First-principles data

formula & symmetry & system & theory & remark & result & measured \\
\hline
Ga4P3Sb & I-42m & - & r2SCAN & - & a-axis lattice constant 5.622 Å; unit cell dimension c 11.21 Å & - \\
GaAl$_5$As$_4$Sb$_2$ & P2, No. 3 & Sn$_{Al}$ defect (site 1 of 3), 1 in every 10 substituted & r2SCAN+SOC & doubtful: it includes the strain energy of another functional's geometry & substitutional energy 1.63 eV & - \\
Ag$_3$PtAlGa & Pm, No. 6 & - & MS-B86bl & doubtful: it includes the strain energy of another functional's geometry & mixing energy relative to Ag$_4$AlGa and Pt$_4$AlGa in the Pmc21 structure -45.74 meV per atom & - \\
Mg$_2$LaAs$_2$ & - & (10$\bar{1}$1)-cut slab, film thickness ~10 Å, plane indexed on the ordered lattice, P replacing the outermost As atoms & r2SCAN-L & - & work function Φ 4.27 eV & - \\
Ca$_2$RhAl$_3$ & R$\bar{3}$m, No. 166 & La$_{Ca}$ defect, 1 in every 8 substituted & BEEF-vdW & doubtful: it includes the strain energy of another functional's geometry & substitutional energy -0.29 eV & - \\
Ir$_2$O$_2$F$_3$ & C2/c, No. 15 & - & SevenNet-0 (machine-learned potential) & - & mean atomic volume 12.2 A^3/atom & - \\
Zr2InN & P63/mmc & As substituting for N, 1 in 8 & r2SCAN & - & a-axis lattice constant 3.353 Å; unit cell dimension c 14.92 Å; mean dopant-site bond length (CN = 6) 2.505 Å; atomic volume change ΔΩ/Ω$_0$ 3.897 % & - \\
Sr$_6$GeO$_8$ & Fm$\bar{3}$m, No. 225 & In$_{Sr}$ defect, 16.7% In-doped & HSE06 & - & calculated largest energy gap near the Fermi level 2.222 eV; calculated occupied-unoccupied gap 0.000 eV & - \\
CsCu$_5$Se$_3$ & Pmma, No. 51 & - & HSE06 & - & calculated band gap 1.03 eV & band gap 1.4 eV (optical absorption) \\
Na$_2$Li$_2$HfO$_4$(001) surface & C2/m, No. 12 & slab thickness = 6.1 Å & PBEsol & doubtful: two programs disagree under PBEsol & electron affinity 1.16 eV & - \\
MgIn$_3$Sn$_2$ & - & (010)-cut slab, film thickness ~14 Å, plane indexed on the ordered lattice, Ge replacing the outermost Sn atoms & LDA & doubtful & mean density of states in a window of roughly ±0.2 eV centred on E$_F$ 0.459 states/eV per atom & - \\
ZrSe$_2$ & P6$_3$mc, No. 186 & - & r2SCAN+D3(BJ) & - & mean atomic volume 25.9 A^3/atom & - \\